Ca3LaH9 (P3m1) was studied in r2SCAN, where its calculated electronic band gap equals 1.48 eV. Y3Bi5O12 (I213) was studied in r²SCAN+U, where its calculated electronic band gap equals 2.83 eV. Within an optimally tuned hybrid with spin-orbit coupling, the rubidium sodium tantalum oxide RbNaTa2O6 (P4/mmm) is found to have a calculated electronic band gap of 3.93 eV. the lithium indium telluride Li5InTe3 (Cmcm) was studied in HSE06, where its calculated electronic band gap equals 0.58 eV. Within HSE06, pyrochlore Pt2In2O7 is found to have a calculated electronic band gap of 3.83 eV. PdGa15O17F15 (P2) was studied in HSE06, where its calculated electronic band gap equals 2.37 eV. Li6VO5Cl (F-43m) was studied in HSE06, where its calculated electronic band gap equals 5.02 eV. Within r2SCAN, the silver cobalt oxide AgCo3O6 (Cmcm) is found to have a calculated electronic band gap of 0.00 eV. SnSe2 (Fd-3m) was studied in QSGW, where its calculated electronic band gap equals 1.36 eV. In the lab, SnSe2 (phase not stated) shows a band gap of 1.0 eV (single crystal, indirect). the calcium magnesium sulfide CaMgS2 (R-3m) was studied in DD-r²SCANH, where its calculated electronic band gap equals 4.51 eV. Within HSE06, Rb2Cu2TeS (P2_1/m) is found to have a calculated electronic band gap of 2.66 eV. Within HSE06, neodymium orthotantalate (P2_1/c) (remark: 4f levels left out) is found to have a calculated electronic band gap of 4.24 eV. Within r²SCANh, Y8Co4PdSi4I7 (R3m) is found to have a calculated electronic band gap of 0.00 eV. Within HSE06, the aluminum iridium tantalum oxide AlIrTa2O8 (P-42_1m) is found to have a calculated electronic band gap of 2.90 eV. Within HSE06, the niobium sulfide Nb4S (P4/nmm) is found to have a calculated electronic band gap of 0.00 eV. Within DD-r²SCANH, α-lithium metaaluminate is found to have a calculated electronic band gap of 10.69 eV. the lithium magnesium tantalum oxide Li10Mg9Ta4O24 (P1) was studied in HSE06, where its calculated electronic band gap equals 5.73 eV. Within HSE06, Na5Mo2O8(OH)·H2O (P2_1/m) is found to have a calculated electronic band gap of 5.14 eV. Within HSE06, Ac2SiF2 (P-3m1) is found to have a calculated electronic band gap of 0.73 eV. CaCd2Si2I6F8 (P-3) was studied in r2SCAN, where its calculated electronic band gap equals 3.22 eV. calcium metavanadate (Pbcn) was studied in HSE06, where its calculated electronic band gap equals 3.83 eV. the actinium selenide AcSe2 (P2_1/c) was studied in r²SCAN+rVV10, where its calculated electronic band gap equals 0.84 eV. Within HSE06, MgGa2O4 (P2/c) is found to have a calculated electronic band gap of 4.66 eV. GaSCl (R3m) was studied in HSE06+D3, where its calculated electronic band gap equals 3.96 eV. the indium aluminum nitride InAl2N3 (P6_1) was studied in HSE06, where its calculated electronic band gap equals 3.20 eV. the scandium zirconium nitride Sc2Zr7N10 (Cmcm) was studied in r2SCAN, where its calculated electronic band gap equals 0.00 eV. Within HSEsol, HgOS (P6_3) is found to have a calculated electronic band gap of 1.23 eV. Within G0W0 with spin-orbit coupling, downeyite (selenious anhydride) is found to have a calculated electronic band gap of 5.81 eV. Within r2SCAN, Hf2GeSi3 (C2) is found to have a calculated electronic band gap of 0.00 eV. the yttrium niobium oxide Y3NbO7 (C222_1) was studied in HSE06, where its calculated electronic band gap equals 4.41 eV. the calcium bismuth aluminum telluride Ca4Bi2Al8Te13 (I-4) was studied in HSE06, where its calculated electronic band gap equals 2.04 eV. Within r2SCAN, triberyllium dinitride (Pn-3m) is found to have a calculated electronic band gap of 3.05 eV. In the lab, Be3N2 (Ia-3) shows a band gap of 3.8 eV (film, ellipsometry).